Simulation summary

Formula  Space group  System  Theory  Result  lab value
β-gallia(100) surface  -  -  band alignment (HSE06, as a correction to r²SCAN)  ΔE_c vs cubic SiC (HSE06) 0.45 eV; HSE06 VBO for holes coming from cubic SiC 1.49 eV; minimum band offset relative to cubic SiC at the most stable surface (HSE06) 0.45 eV  -
BaY₂O₄ (barium yttrium oxide)  Pnma  -  HSE06  theoretical lowest direct bandgap 4.84 eV; theoretical SOC-corrected band gap 4.83 eV  -
GaAl7O12  R-3  interstitial Na  the study of a defect (r²SCAN, against HSE06's band edges, with one trapped carrier's self-interaction removed)  mid-gap defect formation energy in the most favourable chemical-potential limit 4.03 eV; interstitial formation energy at mid-gap (elemental reference) 2.69 eV  -
HfSiO₄ (hafnium orthosilicate)  I4₁/amd  -  r²SCAN+rVV10  V/N 10.7 A^3/atom  volume = 10.73 Å³/atom (diffraction)